Computed values

With HSE06+D3, we obtain for C16H28N2O2Hg (space group C2) a V/N of 9 Å3/atom.
With r2SCAN+D3(BJ), we obtain for TaSe2 (space group R-3m) a V/N of 22 Å3/atom. In experiments on TaSe2 (P63/mmc), the volume is 21.67 Å³/atom (diffraction).
With rVV10, we obtain for C5H13O3P (space group No. 14) (under 2 GPa) a V/N of 8 Å3/atom. Measurements on C5H13O3P (P21/c) at ambient pressure find a volume of 8.98 Å³/atom (100 K, diffraction).
With PET-OMat-S (machine-learned potential), we obtain for Pt2CoPdNi4Si4 (space group Amm2) (-1% biaxial strain in the (001) plane) a V/N of 12 Å3/atom.
With PBEsol+D3(BJ), we obtain for Na2La2AsCl5 (space group No. 139) a V/N of 30 Å3/atom.
With MACE-MPA-0 (machine-learned potential), we obtain for BaRhTeO6 (space group P312) a V/N of 16 Å3/atom.
Calculations on TaPt6Ga intermetallic (space group No. 123) with HSE06 yield a V/N of 15 Å3/atom.
With LDA, we obtain for PdSe6Br2 (space group No. 2) (remark: doubtful: it relaxed to a cell whose proportions differ from the given one's by over 8%) a V/N of 24 Å3/atom.